First-principles data

Task: estimate the DFT-PBEsol result for La₄GePTe₂ (P2/m).
Answer: mean atomic volume 30.4 Å^3/atom

Q: What does DFT-PBEsol give for MgGa₄O₇ (C2/c)?
A: The harmonic average of the effective mass of holes over crystal directions is 1.319 m_0, the Voigt–Reuss–Hill shear modulus is 43.49 GPa, the VRH-averaged elastic modulus E is 116.3 GPa, the VRH Poisson's ratio is 0.338 and the aggregate compressional wave velocity V_P is 6.168 km/s.

Q: What does DFT-PBEsol give for InGa₂P₂As (Imm2) (remark: without LO-TO splitting)?
A: The highest-frequency Γ mode without LO–TO splitting is 363 1/cm.

Task: estimate the DFT-PBEsol result for SrMgS₂O₈ (R3̄) (+3% biaxial strain parallel to (0001), zero out-of-plane strain).
Answer: min. optical phonon freq. at Γ (imag. as negative) 53.39 1/cm

Q: What does HISS give for V4CuGa (Cmmm)?
A: The calculated band gap is 0.00 eV.

Task: estimate the DFT-PBEsol result for Cr₂Fe (P3̄m1) (at a pressure of 2.5 GPa) (remark: without LO-TO splitting).
Answer: highest-frequency Γ mode without LO–TO splitting 298 1/cm

Q: What does rVV10 give for SnMoTe₄ (P6̄m2) (keeping the TiMoTe₄ lattice)?
A: The average DOS within approximately ±0.2 eV of the Fermi level is 0.428 states/eV per atom.

Q: What does PET-OMat-S (machine-learned potential) give for NiAs-type PtSn (P63/mmc) (+1.5% biaxial strain in the (0001) plane) (remark: without LO-TO splitting)?
A: The highest-frequency Γ mode without LO–TO splitting is 185 1/cm.

Task: estimate the r²SCAN+D3(BJ)-ATM result for MgGeBi₂ (I4̄2d).
Answer: calculated band gap 0.00 eV

Q: What does HISS give for Gd2Co2SiGe5 (Amm2)?
A: The mean atomic volume is 16.9 Å^3/atom.

Q: What does DFT-r2SCAN give for BaAl₂Se₄ (I4/m)?
A: The calculated band gap is 3.23 eV.

Task: estimate the MACE-MPA-0 (machine-learned potential) result for Zr₆ScGa₂O₃ (C2/m).
Answer: Voigt–Reuss–Hill shear modulus 36.15 GPa, VRH-averaged elastic modulus E 99.38 GPa, VRH Poisson's ratio 0.375, aggregate compressional wave velocity V_P 5.293 km/s, S-wave velocity of the polycrystalline material 2.369 km/s and θ_D from elastic constants 311.0 K

Q: What does DFT-r2SCAN give for Mg₂ZnN₂ (I4/mmm) (-3.6% biaxial strain parallel to (100), zero out-of-plane strain)?
A: The average nearest-neighbor distance is 1.900 Å, the minimum distance from N to its nearest neighbors is 1.790 Å and the distance from nitrogen to the furthest atom in its first coordination sphere is 1.790 Å.

In experiments on unstrained Fe3Ga (Fm-3m), the ordered moment is 2.5 μB (for Fe).
Task: estimate the DFT-HSE06 result for D019 Fe₃Ga (+1.6% biaxial strain parallel to (101̄0)).
Answer: average DOS within approximately ±0.2 eV of the Fermi level 0.397 states/eV per atom, spin polarization near E_F -30.10 % and maximum site-projected spin moment 3.111 μB

In experiments on unstrained MgTe (P63mc), the volume is 33.00 Å³/atom (diffraction).
Task: estimate the AM05 result for MgTe (F-43m) (-1% uniaxial strain along [110]).
Answer: mean atomic volume 34.4 Å^3/atom

Q: What does DFT-PBEsol give for Ga₂AlPSb₂ (P3m1) (-0.75% uniaxial strain parallel to [11̄00])?
A: The average DOS within approximately ±0.2 eV of the Fermi level is 0.045 states/eV per atom, the strain energy E_s is 0.371 meV atom⁻¹ and the uniaxial stress (tension positive) is -0.624 GPa.